DFT results

- lead zirconium oxide (Pb3Zr2O7) (I4/mmm, No. 139): SevenNet-0 (machine-learned potential) (remark: without LO-TO splitting) highest optical phonon frequency at Γ 681 cm^-1
- yttrium gallium nitride (YGaN2) (I4_1/amd, No. 141), in the unit cell of YAlN2: DFT (PBEsol) mean nearest-neighbour (NN) spacing 2.057 Å, mean distance d_avg of the 2 nearest atoms from the Ga site 1.977 Å
- NaCl-type AgF: PET-OMAD-S (machine-learned potential) atomic volume 14.5 Å³/atom [measured: volume = 14.89 Å³/atom (diffraction)]
- CdCs2SeSO6 (R-3m, No. 166), ordering with R-3m symmetry, 100% of pairs unlike: DFT (PBEsol) energy difference ΔE with respect to the R3m ordered configuration 2.140 meV atom⁻¹
- Ti2CS (P63/mmc): DFT (PBEsol) formation energy from the elements -1.39 eV/atom
- ordered Zr0.5Ti0.5NbN2 (R3m, No. 160): MS2 (remark: doubtful: it includes the strain energy of another functional's geometry) formation energy from the elements -1.37 eV/atom
- SnYSbS4, atomically thin sheet: DFT (PBEsol) (remark: doubtful: differences from other cells or methods may come from unequal k-meshes, smearings or other settings) conduction-band effective mass 1.10 m0
- NaBS2 (P21/c), +2.25% biaxial strain in the (001) plane: DFT (PBEsol) lattice parameter a 7.392 Å, unit-cell parameter b 5.581 Å, length of lattice vector c 10.69 Å, density 1.605 g cm⁻³, mean nearest-neighbour (NN) spacing 2.041 Å, d_min(B–first shell) 1.784 Å
- cuprokalininite (Cr2CuS4), relaxed from Fd-3m: DFT-LDA (remark: doubtful: it includes the strain energy of another functional's geometry) relative energy vs. the I41/amd polymorph 0.03 meV atom⁻¹
- zirconium cobalt silicide (ZrCo3Si4) (Pmm2, No. 25), in the unit cell of ZrTi3Si4: DFT (PBE) mean nearest-neighbour (NN) spacing 2.387 Å, average Co-site bond length (first coordination sphere) 2.785 Å
- palladium aluminum silicide (PdAl2Si2) (P-3m1, No. 164): PET-OMat-S (machine-learned potential) (remark: without LO-TO splitting) highest optical phonon frequency at Γ 424 cm^-1
- magnesium cadmium zinc oxide (MgCdZnO3) (P3m1, No. 156): MACE-MPA-0 (machine-learned potential) lowest zone-center optical phonon frequency (negative if imaginary) 31.16 cm^-1
- cesium thallium hafnium fluoride (CsTlHfF6) (P3m1, No. 156): WC lowest zone-center optical phonon frequency (negative if imaginary) 33.84 cm^-1
- copper lead phosphide (Cu4PbP10) (R3m, No. 160): WC calculated minimum vertical band gap 0.859 eV
- BaMnSb2 (I4/mmm), at 4 GPa: DFT (PBEsol) atomic volume 26.6 Å³/atom [measured: BaMnSb2 (I4/mmm) at ambient pressure: volume = 31.22 Å³/atom (diffraction)]
- thallium gallium sulfide (TlGaS2) (I4/mcm, No. 140): DFT-LDA formation energy from the elements -0.66 eV/atom